DFT results

crystal & symmetry & observed & method & remark & result \\
\hline
Lu$_{7}$ThV$_{5}$Re$_{2}$OsB$_{32}$ & Pm & - & DFT-r2SCAN & - & largest site-resolved magnetic moment 0.81 μB; spontaneous magnetization 0.00 T; absolute value of the spin polarization at E$_{F}$ 63 % \\
Sr2FeTiO6 & Fm-3m & - & DFT-r2SCAN & - & largest site-resolved magnetic moment 3.24 μB; spontaneous magnetization 0.00 T; absolute value of the spin polarization at E$_{F}$ 0.00 %; energy change from FM to the most stable non-FM ordering -27 meV per magnetic atom \\
L12 FePt3 & Pm-3m & ordered moment 3.3 μB (for Fe, in the phase with alternating ferromagnetic (110) sheets, on a bulk sample); FePt3 (disordered fcc, Fm-3m): saturation moment per atom 1 μB (disordered by cold working, low temperature) & DFT-r2SCAN & - & largest site-resolved magnetic moment 3.61 μB; spontaneous magnetization 0.00 T; absolute value of the spin polarization at E$_{F}$ 0.00 %; energy change from FM to the most stable non-FM ordering -36 meV per magnetic atom \\
AgNiCoO4 & Pnma & - & DFT-r2SCAN & - & largest site-resolved magnetic moment 0.81 μB; spontaneous magnetization 0.00 T; energy change from FM to the most stable non-FM ordering -25 meV per magnetic atom \\
SrV$_{2}$O$_{4}$ & P2$_{1}$/c & - & DFT-r2SCAN & - & largest site-resolved magnetic moment 1.48 μB; spontaneous magnetization 0.00 T; energy change from FM to the most stable non-FM ordering -3.3 meV per magnetic atom \\
Sc$_{6}$Co$_{5}$Cu$_{3}$Sn$_{6}$ & P3m1 & - & DFT-r2SCAN & - & largest site-resolved magnetic moment 1.36 μB; spontaneous magnetization 0.00 T; absolute value of the spin polarization at E$_{F}$ 0.00 % \\
PbNiO$_{2}$ & C2/c & - & r²SCAN+U & - & largest site-resolved magnetic moment 1.62 μB; spontaneous magnetization 0.00 T; energy change from FM to the most stable non-FM ordering -5 meV per magnetic atom \\
Be$_{2}$MnTe$_{3}$ & Imm2 & - & r²SCAN+rVV10 & - & largest site-resolved magnetic moment 4.31 μB; spontaneous magnetization 0.00 T; energy change from FM to the most stable non-FM ordering -63 meV per magnetic atom \\
VCr$_{2}$SiB$_{5}$ & Pmm2 & - & DFT-r2SCAN & - & largest site-resolved magnetic moment 1.80 μB; spontaneous magnetization 0.00 T; absolute value of the spin polarization at E$_{F}$ 0.00 % \\
Ti4FeSb2 & I4/mcm & - & DFT-r2SCAN & - & largest site-resolved magnetic moment 1.75 μB; spontaneous magnetization 0.00 T; absolute value of the spin polarization at E$_{F}$ 0.00 %; energy change from FM to the most stable non-FM ordering -31 meV per magnetic atom \\
GdTiMoO$_{6}$ & Pmc2$_{1}$ & - & r²SCAN+U & the magnetic order is undecided & largest site-resolved magnetic moment 6.87 μB; spontaneous magnetization 0.00 T; energy change from FM to the most stable non-FM ordering -6 meV per magnetic atom \\
Ba$_{2}$PdO$_{2}$F$_{2}$ & I4/mmm & - & DFT-r2SCAN & the magnetic order is undecided & largest site-resolved magnetic moment 0.09 μB; spontaneous magnetization 0.02 T; absolute value of the spin polarization at E$_{F}$ 43 % \\
NiPtO$_{3}$ & R3c & - & DFT-r2SCAN & - & largest site-resolved magnetic moment 1.58 μB; spontaneous magnetization 0.00 T; energy change from FM to the most stable non-FM ordering -36 meV per magnetic atom \\
YTh$_{5}$N$_{4}$ & P$\bar{3}$m1 & - & DFT-r2SCAN & - & largest site-resolved magnetic moment 0.24 μB; spontaneous magnetization 0.00 T; absolute value of the spin polarization at E$_{F}$ 0.00 %; energy change from FM to the most stable non-FM ordering -26 meV per magnetic atom \\
orthorhombic CaVO$_{3}$ & Pnma & - & DFT-r2SCAN & - & largest site-resolved magnetic moment 0.82 μB; spontaneous magnetization 0.22 T; absolute value of the spin polarization at E$_{F}$ 100 %; energy change from FM to the most stable non-FM ordering 5 meV per magnetic atom \\
SrMnVO$_{5}$ & Pbam & - & DFT-r2SCAN & - & largest site-resolved magnetic moment 3.12 μB; spontaneous magnetization 0.00 T; energy change from FM to the most stable non-FM ordering -81 meV per magnetic atom \\
TmCoH$_{3}$ & Cmcm & - & DFT-r2SCAN & 4f moments left out & largest site-resolved magnetic moment 1.01 μB; spontaneous magnetization 0.00 T; energy change from FM to the most stable non-FM ordering -115 meV per magnetic atom \\